Relaxed structures from a DFT study of interstitial Mn in PbTiO3 (P4mm)

They can include metastable forms and reference structures, such as a clean host or a free molecule. Learned potentials proposed many of the starting structures, and made any amorphous part.

A periodic cell (MnO36Pb12Ti12, charge +3, net moment 4 μB), relaxed in DD-RSH-CAM:
61
Lattice="7.6846 -3.8423 4.4826 3.8423 7.6846 -4.4826 -3.8423 7.6846 4.4826" pbc="T T T"
Mn 3.849 7.685 -2.652
O 3.846 5.837 -2.628
Ti 5.852 5.67 -2.265
O 1.906 1.917 -0.675
O 5.879 5.632 -0.558
O 1.822 5.643 -0.547
O 1.82 9.714 -0.539
Pb 0.029 3.807 0.13
Pb 7.677 3.831 0.128
Pb 0.014 7.679 0.147
Pb 7.684 7.675 0.124
Pb 3.834 11.514 0.115
Pb 0 11.57 0.09
Pb 3.869 3.849 0.169
Pb 3.815 7.637 0.338
O 5.773 0.035 1.645
O 7.689 1.932 1.721
O 5.752 3.827 1.735
O 7.692 5.733 1.728
O 0.013 5.763 1.715
O 3.835 5.76 1.726
O 1.934 7.678 1.712
O 5.755 7.654 1.67
O 0.009 9.603 1.691
O 3.828 9.598 1.652
O 1.911 11.54 1.701
O 3.834 1.896 1.751
O 1.901 3.83 1.785
O 1.855 0.004 1.865
O 0.006 1.847 1.873
O 9.682 3.843 1.863
Ti 1.894 9.619 2.141
Ti 5.738 9.573 2.058
Ti 9.512 1.835 2.231
Ti 5.771 1.921 2.186
Ti 5.777 5.727 2.179
Ti 1.894 5.759 2.197
Ti 9.513 5.844 2.241
Ti 2.015 2.007 2.273
O 5.791 -1.924 3.777
O -1.945 5.787 3.818
O 5.805 9.646 3.768
O 5.791 1.882 3.899
O 1.909 5.8 3.912
O 5.795 5.772 3.889
O 1.924 9.63 3.852
O 2.015 1.989 3.985
Pb 3.874 3.869 4.513
Pb -0.038 7.731 4.584
Pb 3.809 7.706 4.58
O 5.773 -0.022 6.192
O 3.854 1.955 6.2
O 5.713 3.847 6.213
O 1.98 3.861 6.197
O 3.851 5.742 6.187
O -0.017 5.793 6.156
O 5.779 7.711 6.164
Ti 1.887 5.839 6.549
Ti 5.816 1.889 6.592
Ti 5.819 5.812 6.579
Pb 3.794 3.861 7.928

A periodic cell (MnO36Pb12Ti12, charge +2, net moment 3 μB), relaxed in DD-RSH-CAM:
61
Lattice="7.6846 -3.8423 4.4826 3.8423 7.6846 -4.4826 -3.8423 7.6846 4.4826" pbc="T T T"
O 3.846 5.816 -2.602
Mn 3.841 7.679 -2.636
Ti 5.84 5.684 -2.237
O 1.88 1.891 -0.717
O 1.835 5.627 -0.534
O 5.863 5.637 -0.529
O 1.829 9.709 -0.522
Pb 0.025 3.8 0.148
Pb 0.012 7.686 0.14
Pb 7.69 7.677 0.13
Pb 3.838 11.525 0.125
Pb 0.009 11.581 0.112
Pb 3.863 3.841 0.193
Pb 7.689 3.833 0.156
Pb 3.815 7.649 0.337
O 5.763 0.03 1.628
O 7.696 1.921 1.715
O 5.766 3.823 1.739
O 0.008 5.741 1.695
O 7.701 5.73 1.729
O 1.903 7.682 1.748
O 5.772 7.661 1.695
O 0.008 9.629 1.679
O 3.826 9.612 1.692
O 1.911 11.553 1.714
O 3.828 1.899 1.762
O 1.895 3.819 1.79
O 3.832 5.74 1.765
O 1.863 0.002 1.876
O 0 1.857 1.885
O 9.662 3.837 1.893
Ti 5.76 9.603 2.042
Ti 9.529 1.838 2.245
Ti 5.775 1.91 2.177
Ti 5.778 5.742 2.182
Ti 1.888 5.763 2.199
Ti 1.895 9.624 2.156
Ti 1.992 1.987 2.286
Ti 9.528 5.833 2.257
O 5.829 -1.961 3.745
O -1.977 5.832 3.778
O 5.852 9.691 3.752
O 5.813 1.854 3.885
O 1.87 5.807 3.91
O 5.82 5.79 3.889
O 1.899 9.65 3.867
O 1.976 1.957 3.994
Pb 3.866 3.865 4.548
Pb -0.04 7.72 4.607
Pb 3.819 7.701 4.576
O 3.863 1.911 6.091
O 5.776 3.848 6.105
O 1.917 3.867 6.084
O 3.852 5.797 6.073
O 5.783 7.715 6.149
O 5.774 -0.028 6.188
O -0.024 5.801 6.163
Ti 1.908 5.809 6.517
Ti 5.803 5.797 6.535
Ti 5.797 1.907 6.551
Pb 3.83 3.863 8.132

A periodic cell (MnO36Pb12Ti12, charge +1, net moment 2 μB), relaxed in DD-RSH-CAM with forces of up to 0.16 eV/Å left:
61
Lattice="7.6846 -3.8423 4.4826 3.8423 7.6846 -4.4826 -3.8423 7.6846 4.4826" pbc="T T T"
O 3.912 5.803 -2.606
Mn 3.834 7.671 -2.617
Ti 5.841 5.679 -2.226
Ti 1.879 5.709 -2.122
O 1.851 1.886 -0.729
O 5.869 5.626 -0.515
O 1.825 9.716 -0.507
O 1.855 5.627 -0.337
Pb 0.067 3.843 0.139
Pb 0.026 7.68 0.139
Pb 7.71 7.668 0.126
Pb 3.828 11.535 0.105
Pb -0.016 11.601 0.136
Pb 7.707 3.815 0.192
Pb 3.853 3.854 0.206
Pb 3.811 7.639 0.344
O 5.734 0.019 1.616
O 7.631 1.907 1.695
O -0.006 5.742 1.702
O 7.701 5.743 1.732
O 1.907 7.689 1.744
O 5.775 7.659 1.687
O 0.013 9.613 1.684
O 3.827 9.606 1.681
O 1.926 11.546 1.715
O 3.813 1.895 1.753
O 1.889 3.803 1.809
O 5.757 3.831 1.753
O 3.846 5.742 1.772
O 1.862 0.001 1.892
O 0.009 1.85 1.911
O 9.653 3.901 1.888
Ti 5.761 9.609 2.002
Ti 1.894 9.635 2.148
Ti 5.789 1.902 2.177
Ti 5.793 5.745 2.179
Ti 1.884 5.764 2.155
Ti 1.989 1.971 2.301
Ti 9.537 5.84 2.271
O 5.83 -1.979 3.712
O 5.856 9.697 3.716
O -1.991 5.847 3.763
O 5.825 1.833 3.892
O 1.847 5.803 3.873
O 5.831 5.792 3.889
O 1.896 9.654 3.861
O 1.979 1.942 4.012
Pb 3.87 3.874 4.52
Pb -0.031 7.722 4.599
Pb 3.845 7.731 4.601
O 1.908 3.864 6.047
O 3.834 5.772 6.04
O 3.862 1.909 6.064
O 5.767 3.838 6.066
O -0.03 5.796 6.131
O 5.766 7.66 6.117
O 5.77 -0.026 6.18
Ti 5.781 1.911 6.536
Ti 1.901 5.803 6.486
Ti 5.795 5.811 6.518
Pb 3.826 3.887 8.153

A periodic cell (MnO36Pb12Ti12, charge +5, net moment 4 μB), relaxed in DD-RSH-CAM with forces of up to 0.11 eV/Å left:
61
Lattice="7.6846 -3.8423 4.4826 3.8423 7.6846 -4.4826 -3.8423 7.6846 4.4826" pbc="T T T"
O 3.84 5.842 -2.562
Mn 3.844 7.686 -2.507
Ti 5.858 5.676 -2.241
O 1.857 1.932 -0.658
O 1.803 5.619 -0.507
O 5.893 5.601 -0.534
O 1.773 9.76 -0.513
Pb 0.02 3.789 0.145
Pb 3.868 3.817 0.148
Pb 7.696 3.815 0.128
Pb -0.014 7.678 0.12
Pb 7.713 7.673 0.088
Pb -0.019 11.566 0.126
Pb 3.822 11.556 0.094
Pb 3.817 7.642 0.477
O 5.773 0.034 1.642
O 3.835 5.767 1.627
O 1.953 7.682 1.635
O 5.728 7.654 1.583
O 3.832 9.587 1.556
O 3.837 1.891 1.742
O 7.695 1.941 1.712
O 5.75 3.819 1.721
O 7.7 5.733 1.7
O 0 5.776 1.72
O -0.007 9.598 1.693
O 1.902 11.548 1.687
O 1.898 3.825 1.773
O 1.846 0.002 1.934
O 0.003 1.844 1.946
O 9.685 3.843 1.939
Ti 5.787 9.614 1.992
Ti 5.813 5.697 2.122
Ti 1.862 9.65 2.102
Ti 5.774 1.911 2.186
Ti 1.861 5.726 2.158
Ti 9.508 1.829 2.265
Ti 2.026 2.005 2.294
Ti 9.512 5.854 2.261
O 5.849 9.651 3.714
O 5.836 -1.936 3.782
O -2 5.763 3.821
O 5.804 5.779 3.837
O 1.939 9.638 3.812
O 5.792 1.881 3.903
O 1.925 5.8 3.869
O 2.051 2.018 4.006
Pb 3.9 3.891 4.529
Pb -0.029 7.724 4.602
Pb 3.802 7.706 4.584
O 3.854 5.762 6.146
O 5.782 -0.025 6.187
O 3.861 1.93 6.152
O 1.99 3.867 6.185
O 5.684 3.851 6.232
O -0.012 5.793 6.16
O 5.787 7.715 6.164
Ti 5.799 1.886 6.591
Ti 1.903 5.837 6.55
Ti 5.792 5.812 6.594
Pb 3.802 3.841 8.035

A periodic cell (MnO36Pb12Ti12, charge +1, net moment 2 μB), relaxed in HSE06 with forces of up to 0.14 eV/Å left:
61
Lattice="7.6846 -3.8423 4.4826 3.8423 7.6846 -4.4826 -3.8423 7.6846 4.4826" pbc="T T T"
O 3.896 5.772 -2.638
Mn 3.808 7.646 -2.621
Ti 1.896 5.729 -2.163
Ti 5.831 5.687 -2.247
O 1.863 1.894 -0.695
O 5.846 5.651 -0.522
O 1.843 9.688 -0.514
O 1.876 5.665 -0.386
Pb 0.053 3.841 0.12
Pb 0.022 7.683 0.127
Pb 7.699 7.671 0.118
Pb 3.835 11.532 0.1
Pb -0.011 11.59 0.12
Pb 3.849 3.848 0.187
Pb 7.701 3.821 0.169
Pb 3.816 7.646 0.317
O 5.746 0.017 1.626
O 3.816 1.89 1.744
O 7.647 1.913 1.702
O -0.002 5.747 1.701
O 7.692 5.751 1.721
O 1.905 7.69 1.75
O 5.779 7.665 1.706
O 0.014 9.61 1.691
O 3.833 9.613 1.7
O 1.932 11.54 1.703
O 1.883 3.806 1.788
O 5.752 3.832 1.75
O 3.844 5.738 1.774
O 1.852 -0.004 1.853
O -0.001 1.843 1.867
O 9.62 3.889 1.856
Ti 5.759 9.607 2.035
Ti 5.792 1.909 2.178
Ti 5.786 5.746 2.184
Ti 1.891 5.765 2.164
Ti 9.54 5.83 2.249
Ti 1.9 9.631 2.156
Ti 1.979 1.963 2.273
O 5.823 -1.967 3.754
O -1.983 5.835 3.79
O 5.855 9.695 3.763
O 5.82 1.846 3.904
O 1.86 5.796 3.892
O 5.825 5.787 3.909
O 1.902 9.652 3.883
O 1.961 1.932 3.998
Pb 3.867 3.873 4.517
Pb -0.019 7.717 4.584
Pb 3.849 7.734 4.602
O 3.86 1.919 6.086
O 5.76 3.842 6.095
O 1.92 3.863 6.075
O -0.023 5.794 6.135
O 3.837 5.766 6.072
O 5.77 7.672 6.134
O 5.773 -0.023 6.173
Ti 5.787 1.911 6.547
Ti 1.904 5.806 6.511
Ti 5.801 5.818 6.536
Pb 3.843 3.885 8.167
